compound & symmetry & system & functional & remark & computed minimum vertical gap between the valence and conduction bands [eV] & measured \\
\hline
hashemite (BaCrO$_4$) & - & single point on the r2SCAN geometry & an optimally tuned hybrid with spin-orbit coupling & - & 5.17 & band gap = 2.6 eV \\
α-CsCl & Pm-3m & - & HSE06 & - & 6.41 & band gap = 8.3 eV \\
orthorhombic Cs$_2$Hg$_3$S$_4$ & Ibam & lattice parameters and atomic positions from r2SCAN+rVV10 & r2SCANh & - & 2.91 & band gap = 2.81 eV (direct) \\
Er$_2$CdS$_4$ spinel & - & single point on the r2SCAN geometry & HISS & 4f levels left out & 2.60 & band gap = 1.8 eV (spinel) \\
tetragonal ordered In$_{0.5}$Al$_{0.5}$P & I$\bar{4}$2d & single point on the r2SCAN geometry & G0W0@r2SCAN & - & 2.57 & In0.5Al0.5P (alloy, F-43m): smallest direct gap = 2.69 eV (film, 5 K) \\
filled skutterudite CeFe₄P₁₂ & Im3̄ & - & RPBE & - & 0.48 & band gap = 0.13 eV (filled skutterudite, single crystal, fit to activated behaviour) \\
α-La$_2$S$_3$ & - & - & BEEF-vdW & - & 1.23 & La2S3 (γ, Th3P4-defect structure, I-43d): optical gap = 2.8 eV \\
ZnO & - & single point on the r2SCAN geometry & LC-ωPBE & - & 7.74 & band gap = 3.2 eV (bulk) \\
delta-CsPbI$_3$ & - & - & r2SCAN, corrected for spin-orbit coupling & - & 2.21 & - \\
cubic Ag$_7$AsS$_6$ & P2$_1$3 & - & revTPSS & - & 0.67 & - \\
orthorhombic CsPbBr3 & Pnma & - & r2SCANh & - & 2.87 & - \\
BaHo2ZnO5 & Pnma & - & HSEsol & 4f levels left out & 4.65 & - \\
YAlO3 & Pnma & - & rVV10 & - & 5.60 & - \\
rhombohedral CsGeCl$_3$ & R3m & lattice parameters and atomic positions from r2SCAN+rVV10 & HISS & - & 2.77 & - \\
orthorhombic BeAl$_2$O$_4$ & Pnma & - & r²SCAN & - & 7.38 & band gap = 9.0 eV (chrysoberyl, single crystal) \\
cubic Tm$_2$S$_3$ & Ia$\bar{3}$ & single point on the r2SCAN geometry & r2SCANh & 4f levels left out & 3.22 & - \\
vacancy-ordered double perovskite Cs$_2$SnBr$_6$ & - & - & B3LYP & - & 2.86 & - \\
ferroelectric NaNO$_2$ & - & - & RPBE & - & 2.72 & optical gap = 3.14 eV (293 K) \\
Cd2SiO4 & Fddd & - & BEEF-vdW & - & 1.66 & - \\
cubic BaF2 & Fm-3m & - & r2SCANh & - & 8.51 & smallest direct gap = 11.0 eV (fluorite, single crystal, Γ15-Γ1 interband transition, above exciton peak, reflection spectra) \\
Rb3Nb2AsSe11 & Cc & on the r2SCAN+rVV10 structure & HSE06 & - & 2.02 & - \\
tetragonal BaMoO$_4$ & - & single point on the r2SCAN geometry & HSE06 with spin-orbit coupling & - & 5.58 & optical gap = 4.47 eV (scheelite, powder, ball-milled 30 min at 850 rpm, crystallite size 27 nm, UV-Vis absorption) \\
monoclinic Li$_2$In$_2$GeS$_6$ & Cc & single point on the r2SCAN geometry & G0W0@r2SCAN & - & 3.77 & band gap = 3.45 eV (powder) \\
wolframite-type MgWO$_4$ & P2/c & single point on the r2SCAN geometry & G0W0@r2SCAN & - & 5.52 & band gap = 4.95 eV (77 K, excitation threshold of thermally stimulated luminescence) \\